compound, space group, case, experiment, functional, remark, highest-frequency Γ mode without LO–TO splitting [cm^-1]
La2ScAlO6, I4/m, -, -, DFT (PBEsol), without LO-TO splitting, 737
ordered Ta0.5Nb0.5Te4, P422, -, -, DFT (PBEsol), without LO-TO splitting, 222
HgPbSe2, P4/mmm, -, -, PET-MAD-S 1.6 (machine-learned potential), without LO-TO splitting, 116
wurtzite Si0.5Ge0.5, P6_3mc, ε_biax = +3% in the (0001) plane, "Si0.5Ge0.5 (diamond-type random alloy, Fd-3m): highest zone-centre phonon = 490 cm⁻¹ (film, 300 K, Raman scattering)", DFT (PBEsol), without LO-TO splitting, 373
Nb2TiWS8, Cm, -, -, MACE-MPA-0 (machine-learned potential), without LO-TO splitting, 429
Zn2SeTe, R3m, -1% uniaxial strain along [0001], -, Stillinger-Weber (force field), without LO-TO splitting, 315
Ga2PAs, P3m1, -, -, DFT (PBEsol), without LO-TO splitting, 365
HfTiSe4, P-4m2, -, -, MACE-MPA-0 (machine-learned potential), without LO-TO splitting, 217
Ge3NaRh, I4mm, -, -, PET-OMat-S (machine-learned potential), without LO-TO splitting, 227
Cu3Au-type HfRh3, -, ε_biax = -2.4% in the (001) plane, -, DFT (PBEsol), without LO-TO splitting, 226
SSb2SeTe, R3m, ε_biax = +1.5% in the (0001) plane, -, PBE+D3(BJ), without LO-TO splitting, 221
CaPbTe2, P4/mmm, -, -, DFT (PBE), without LO-TO splitting, 141
HfO3Se5Ti3, Pmm2, -, -, SevenNet-l3i5 (machine-learned potential), without LO-TO splitting, 696
indium fluoride, R-3c, P = 10 GPa, -, PET-MAD-S 1.6 (machine-learned potential), without LO-TO splitting, 613
niobium phosphide, I4_1md, +3% axial strain in the [001] direction, "unstrained NbP (I41md): highest zone-centre phonon = 391 cm⁻¹ (single crystal, Raman at room temperature)", DFT (PBEsol), without LO-TO splitting, 380
ordered Hg0.5Zn0.5S0.75Se0.25, P3m1, -, -, MACE-MPA-0 (machine-learned potential), without LO-TO splitting, 293